DFT results

| Crystal | Space group | Theory | Result | experimental value |
|---|---|---|---|---|
| Sb2Br9 | P-3m1 | r²SCAN+rVV10 | heat of formation -0.36 eV/atom | - |
| ScIr7 | Fm-3m | DFT-r2SCAN | density 19.86 g/cm^3; energy above the convex hull of competing phases -60 meV per atom; cohesive energy of the solid 7.13 eV/atom; electronic DOS g(E_F) 0.62 per eV per atom | - |
| monoclinic chlorine nitrate | P2₁/m | vdW-DF3-opt2 | volume 15.9 Å³/atom | - |
| orthorhombic gallium selenide | Pnnm | DFT-HSE06 | volume 26.6 Å³/atom | GaSe (P63/mmc): volume = 24.24 Å³/atom (diffraction) |